First-principles data

| compound | space group | system | method | remark | result | experiment |
|---|---|---|---|---|---|---|
| (010)-oriented β-NaFeO2-type ZnGeN2 surface | - | film thickness 13.0 Å | PBE | - | electron affinity 4.4 eV | - |
| Cd2Hg2ZnS5 | Imm2 | - | Stillinger-Weber (force field) | without LO-TO splitting | highest zone-center phonon frequency 437 cm-1 | - |
| CoCl2 | - | two-dimensional crystal | optB86b-vdW | - | largest spin moment on one atom 2.501 μB | - |
| orthorhombic Ta2O5 | Cmmm, No. 65 | - | PBE0@PBE | - | theoretical smallest direct gap 5.226 eV | Ta2O5 (Amm2): band gap = 4.0 eV (powder, diffuse reflectance) |
| monoclinic SnGeBi4Te8 | Cm, No. 8 | two-dimensional crystal, 1 layer thick | LDA | doubtful | ionization energy 5.3 eV | - |
| (0001)-oriented 4H-Ge surface | P63/mmc, No. 194 | hydrogen-terminated film, 13.4 Å thick | HSEsol | - | theoretical smallest direct gap 0.910 eV | - |
| Y2Sc2AlN5 | R-3m | neutral N vacancy (next to 6 Sc), 30-atom cell, from the pure elements | PET-OMat-S+D3(BJ) (machine-learned potential) | - | formation energy 3.8 eV | - |
| rhombohedral CrF3 | R-3c, No. 167 | substitutional Zn on the Cr site (Zn_Cr), 1 in every 8 substituted | PBEsol | - | net spin moment of the cell 20 μB; largest spin moment on one atom 2.699 μB | - |
| (010)-oriented orthorhombic MgZnO2 surface | Cmmm, No. 65 | film thickness 3.9 Å | LDA | - | theoretical band gap 0.0 eV | Mg0.5Zn0.5O (alloy): band gap = 4.5 eV (film, metastable solid solution) |
| rock-salt ZnO | Fm-3m | (001) surface, 6.4 Å film | PBEsol+D3(BJ) | - | electron affinity 3.8 eV | ZnO (phase not stated): electron affinity = 4.1 eV (from conduction band level relative to vacuum) |
| (11-20)-oriented trigonal MgZnSSe surface | P3m1, No. 156 | film thickness 8.1 Å | LDA | - | electron affinity 3.8 eV | - |
| orthorhombic MnFeCo2B2 | Fmm2, No. 42 | - | r²SCAN | - | density of states within about 0.4 eV of the Fermi level 0.695 states/eV per atom; spin polarisation near the Fermi level -18.35 %; largest spin moment on one atom 2.325 μB | - |
| trigonal Si2CGe | P3m1, No. 156 | substitutional N on the C site (N_C), doped with 11.1% nitrogen | PBE | - | lattice constant a 3.480 Å; lattice constant c 5.924 Å; mean distance from the doped site to its 4 nearest neighbours 2.077 Å; change in volume per atom 0.507 % | - |
| trigonal TaMoS2Se2 | P3m1, No. 156 | substitutional Te on the Se site (Te_Se) (next to 3 Mo), 1 in every 8 substituted | PBE | doubtful: it includes the strain energy of another functional's geometry | substitution energy 0.7 eV | - |
| tavorite LiHFePO5 | - | neutral O-site vacancy (V_O) (site 1 of 5), 36-atom supercell | PBE | not the ground state | largest spin moment on one atom 3.845 μB | - |
| (100)-oriented orthorhombic TiAl2 surface | Cmmm, No. 65 | film thickness 9.8 Å | r²SCAN | - | surface energy 1.9 J/m2 | - |
| In2Ga3As5 | C2 | (100) surface, 13.8 Å film | PBEsol | - | electron affinity 3.9 eV | - |
| rhombohedral TiSn3S4Se4 | R3m, No. 160 | - | r²SCAN | - | mean electron effective mass 0.54 m_e | - |
| (010)-oriented monoclinic Ge2Sb2Te5 surface | Cm, No. 8 | film thickness 12.0 Å | PET-OMat-S (machine-learned potential) | - | surface energy 0.1 J/m2 | - |
| tetragonal HfTiN2 | P4/mmm, No. 123 | substitutional O on the N site (O_N) (next to 4 Hf and 2 Ti), 1 in every 16 substituted | SevenNet-l3i5 (machine-learned potential) | - | substitution energy -1.2 eV | - |
| monoclinic SnGe4STe4 | Cm, No. 8 | neutral Ge-site vacancy (V_Ge) (site 1 of 4), 30-atom cell, chemical potentials of the pure elements | PET-OMAD-S (machine-learned potential) | - | formation energy 0.4 eV | - |
| (010)-oriented orthorhombic CoNiGe2 surface | Pmc21, No. 26 | film thickness 17.6 Å | PBEsol | - | theoretical band gap 0.0 eV | - |
| orthorhombic InGaS2 | Pmn21, No. 31 | - | PBEsol | - | mean electron effective mass 0.27 m_e | - |
| Co4HfZrSi4 | C2/m | (010) surface, 7.4 Å film | WC | - | theoretical band gap 0.0 eV | - |
| rhombohedral GaAs | R-3m, No. 166 | neutral Ga on the As site (Ga_As), arsenic-rich, 28 atoms/cell | MACE-MPA-0 (machine-learned potential) | - | formation energy 1.2 eV | - |
| orthorhombic WMo2ReS8 | Pmm2, No. 25 | - | LAK | - | density of states within about 0.4 eV of the Fermi level 0.221 states/eV per atom | - |
| (110)-oriented tetragonal HfZrO4 surface | I41/a, No. 88 | film thickness 7.1 Å | PBEsol | - | electron affinity 2.3 eV | - |
| (10-10)-oriented trigonal Rb2SnF6 surface | P-3m1, No. 164 | film thickness 16.1 Å | PBE | - | ionization energy 7.4 eV | - |
| monoclinic ZrSnSSe3 | Cm, No. 8 | two-dimensional crystal, 2 layers thick | SevenNet-0+D3(BJ) (machine-learned potential) | - | cleavage energy 0.3 J/m2 | - |
| (010)-oriented orthorhombic PtSi surface | - | film thickness 7.2 Å | PBEsol | - | mean distance to the nearest neighbour 2.372 Å; distance between the film's outermost nuclei 5.385 Å; shortest distance between two atoms 2.343 Å | - |
| orthorhombic Ti2NbVSi8 | C222, No. 21 | - | MACE-MPA-0 (machine-learned potential) | - | bulk modulus 163 GPa | - |
| Ge4SnSiN8 | Pm | - | HSE06@PBE | - | theoretical band gap 3.2 eV | - |